First-principles data

rVV10 predicts that LaYSeS in R3m (remark: doubtful: it includes the strain energy of another functional's geometry) has an enthalpy of formation of -2.04 eV/atom.
r²SCAN predicts that Sn substituting for Mg in geikielite (MgTiO3) in R-3 (1 in 8) has a calculated maximum gap around the Fermi energy of 2.729 eV and a calculated occupied-unoccupied gap of 1.196 eV. In experiments on undoped MgTiO3 (geikielite, R-3), the band gap is 3.7 eV.
SOGGA gives the (0001) surface of Mg4PdAu2 in R-3m (21.9 Å film) a density of states within about 0.2 eV of the Fermi energy of 0.352 states/eV per atom.
PBEsol predicts that Al substituting for Co (AlCo) (site 6 of 8) in CuCo4Ru2 in P3m1 (12.5% Al-doped) has a density of states within about 0.4 eV of the Fermi energy of 1.012 states/eV per atom, a spin polarisation near the Fermi level of -26.38 %, a net spin magnetisation per cell of 9.747 μ_B and a largest local spin magnetic moment μ_spin of 1.700 μ_B.
PBEsol predicts that Mn substituting for Ti (MnTi) in Ni3TiGe2 in P63/mmc (sublattice concentration 1/6) has a density of states within about 0.4 eV of the Fermi energy of 0.688 states/eV per atom, a spin polarisation near the Fermi level of -3.51 %, a net spin magnetisation per cell of 3.393 μ_B and a largest local spin magnetic moment μ_spin of 3.405 μ_B.
r²SCAN predicts that Co substituting for vanadium (Co_V) (next to 6 N) in V2Zr4C3N3 in P3m1 (sublattice concentration 1/6) has a substitution energy of 2.39 eV.
r²SCAN gives the (100) surface of VBiO3 in Pnma (11.2 Å film) an ionisation energy of 3.88 eV.
optPBE-vdW predicts that B substituting for C in Mo2C in Pbcn (1 in 8) has a density of states within about 0.4 eV of the Fermi energy of 0.587 states/eV per atom.
LDA gives the (11-20) Ba2H3I surface in P-3m1 (4.4 Å thick film) an EA of 1.22 eV.
HSE06 gives Ca substituting for Sr (CaSr) in perovskite SnSrO3 in Pnma (sublattice concentration 1/8) a calculated maximum gap around the Fermi energy of 3.666 eV and a calculated occupied-unoccupied gap of 3.666 eV. When undoped SnSrO3 (Pnma) is measured, the band gap is 4.0 eV (approximate value).
HSEsol gives a sheet of HfSeTe in Cm (layer count 2) a calculated minimum direct band gap of 0.358 eV.
HSE06 predicts that the (100) ordered NiGe0.25Si0.75 surface in Pmn21 (8.3 Å thick film) has a calculated energy band gap of 0.00 eV.
HSE12s+SOC predicts that MoTiW2Se8 in Pmm2 has a density of states within about 0.4 eV of the Fermi energy of 0.217 states/eV per atom.
HSEsol gives the (110) surface of LaYAgZn in F-43m (7.7 Å film) (remark: doubtful: it includes the strain energy of another functional's geometry) a surface energy σ of 1.03 J m-2.
HSE06 predicts that Eu substituting for La (EuLa) in 3R-CuLaO2 (25% Eu-doped) (remark: doubtful) has a calculated maximum gap around the Fermi energy of 2.313 eV.
PBEsol gives Ba2PdS in Imma an enthalpy of formation of -1.20 eV/atom.
SevenNet-l3i5+D3(BJ) (machine-learned potential) predicts that BiIrS in Pca21 (remark: without LO-TO splitting) has a highest Γ-point phonon frequency of 328 1/cm. Experimentally, BiIrS (P213) has a highest zone-centre phonon of 328.8 cm⁻¹ (single crystal, 295 K, Raman).
PBEsol predicts that a neutral Mo-on-Co antisite defect (MoCo) in Co3Mo4 in Cmmm (28-atom cell, Co-rich growth conditions) has a formation energy of 0.83 eV.
r²SCAN gives IrY4Te3 in Cmmm a density of states within about 0.4 eV of the Fermi energy of 0.614 states/eV per atom.
PBEsol predicts that a neutral S vacancy defect (VS) (site 1 of 3) in Ge7S3Se4 in Cm (42-atom cell, chemical potentials of the pure elements) has a formation energy of 2.39 eV.
r²SCAN predicts that Hf substituting for Eu (HfEu) in NiEuSi2 in Cmcm (sublattice concentration 1/8) (remark: not the ground state) has a substitution energy of 0.35 eV.
HSE06 predicts that the (100) BiPd7Te2 surface in I4/mmm (6.5 Å thick film) has a calculated energy band gap of 0.00 eV.
HISS gives a sheet of WSSe in Pnma (layer count 2) (remark: doubtful) a conduction-band effective mass of 0.28 m0.
r²SCAN predicts that the (11-20) AlNb4C2As surface in P-6m2 (4.8 Å thick film) has a surface energy σ of 2.37 J m-2.